With MACE-MPA-0 (machine-learned potential), we obtain for Al6CuPtRu4 (C2/m, No. 12) a volume per atom of 13.6 Å³ per atom.
With GGA-PBEsol, we obtain for Cd2Hg2Se3Te (R3m, No. 160) a volume per atom of 29.9 Å³ per atom.
Calculations on InLaSc2Te2 (P4mm, No. 99) with GGA-PBEsol yield a volume per atom of 26.6 Å³ per atom.
With r2SCAN+SOC, we obtain for B4InSc3 (Pmmm, No. 47) a volume per atom of 12.9 Å³ per atom.
With MS-B86bl, we obtain for Zn3Se2Te (P3m1) a volume per atom of 25.1 Å³ per atom.
Calculations on Ag2GaSr (R-3m, No. 166) with GGA-PBEsol yield a volume per atom of 23.7 Å³ per atom.
With GGA-PBEsol, we obtain for Bi6LaLu2Y3 (C2/m, No. 12) a volume per atom of 30.7 Å³ per atom.
Calculations on matlockite-type BaFCl (P4/nmm) with r2SCAN meta-GGA yield a volume per atom of 23.4 Å³ per atom. Measurements on BaFCl (P4/nmm) find a volume of 23.25 Å³/atom (diffraction).
With PET-OMat-S (machine-learned potential), we obtain for CaSbZr (P4/nmm, No. 129) a volume per atom of 26.9 Å³ per atom.
Calculations on ordered Cd0.75Zn0.25Se (R3m, No. 160) (at 2 GPa) with GGA-PBEsol yield a volume per atom of 25.7 Å³ per atom.
With r2SCAN meta-GGA, we obtain for Y3GaAlN5 (R3m) a volume per atom of 15.2 Å³ per atom.
Calculations on InScZr (I4mm, No. 107) with HSE06 hybrid DFT yield a volume per atom of 22.9 Å³ per atom.
Calculations on CuIr2Ru (P4/mmm, No. 123) with rev-vdW-DF2 yield a volume per atom of 13.6 Å³ per atom.
With r2SCAN meta-GGA, we obtain for CdHgSeTe3Zn2 (Cm, No. 8) (+1% biaxial strain parallel to (001)) a volume per atom of 30.5 Å³ per atom.
With r2SCAN meta-GGA, we obtain for SSc2 (P-3m1, No. 164) a volume per atom of 20.8 Å³ per atom.
With MACE-MPA-0 (machine-learned potential), we obtain for HfRu3Zr2 (P4/mmm, No. 123) ([001] axis strained uniaxially by -3%) a volume per atom of 17.2 Å³ per atom.
With r2SCAN meta-GGA, we obtain for CuNi4W (F-43m, No. 216) a volume per atom of 11.4 Å³ per atom.
With DFT-LDA, we obtain for AuInSn (P63mc) a volume per atom of 23.3 Å³ per atom.
Calculations on Al2H2Sr (P-3m1, No. 164) with GGA-PBEsol yield a volume per atom of 16.0 Å³ per atom. Measurements on Al2H2Sr (P-3m1) find a volume of 16.75 Å³/atom (diffraction).
With r2SCAN meta-GGA, we obtain for O3ScY (R-3, No. 148) a volume per atom of 13.1 Å³ per atom.
Calculations on Hg4MgSTe4 (I-4m2, No. 119) (+1.5% biaxial strain parallel to (001)) with r2SCAN+D4 yield a volume per atom of 32.9 Å³ per atom.
With HSE06+D3(BJ), we obtain for F2H3 (P1, No. 1) (at 6 GPa) a volume per atom of 7.6 Å³ per atom.
With PET-OMAD-S (machine-learned potential), we obtain for HMo2 (C2/m, No. 12) a volume per atom of 10.9 Å³ per atom.
Calculations on MgSSe4Zn4 (R3m, No. 160) with GGA-PBEsol yield a volume per atom of 22.4 Å³ per atom.
With DFT-LDA, we obtain for rock-salt BrNa (Fm-3m, No. 225) (at 6 GPa) a volume per atom of 20.8 Å³ per atom. Experiment gives BrNa (Fm-3m) at ambient pressure a volume of 26.65 Å³/atom (305 K, diffraction).
With r2SCAN meta-GGA, we obtain for In4IrLa2Pd (Amm2, No. 38) a volume per atom of 23.6 Å³ per atom.
With r2SCAN meta-GGA, we obtain for AlCdY4Zn2 (R-3m, No. 166) a volume per atom of 23.8 Å³ per atom.
Calculations on Sc2Se (P-3m1) with MACE-MPA-0 (machine-learned potential) yield a volume per atom of 22.9 Å³ per atom.
Calculations on Pd2SrZr (P4/mmm, No. 123) (-1% biaxial strain parallel to (001)) with HSE06 hybrid DFT yield a volume per atom of 21.9 Å³ per atom.
With vdW-DF-C09, we obtain for Nb2O6Pb (C2/m, No. 12) a volume per atom of 14.7 Å³ per atom. In the lab, Nb2O6Pb (R3m) shows a volume of 13.62 Å³/atom (diffraction).
With MACE-MPA-0 (machine-learned potential), we obtain for AgAu3Cu2 (P4/mmm, No. 123) a volume per atom of 16.1 Å³ per atom.
With PBEsol+D3(BJ), we obtain for Al2GaInN4 (P-42m, No. 111) (+2% biaxial strain parallel to (001)) a volume per atom of 11.9 Å³ per atom.